DFT results

antiperovskite BiNSr<sub>3</sub>; QSGW with the vertex; fundamental gap from vertex-corrected quasiparticle self-consistent GW 1.41 eV; minimum vertical gap E<sub>g</sub>,dir at the vertex-corrected QSGW level 1.41 eV; vs measured: band gap 0.89 eV (powder, diffuse reflectance), optical gap 0.89 eV (at an unstated temperature, by diffuse reflectance, on a powder)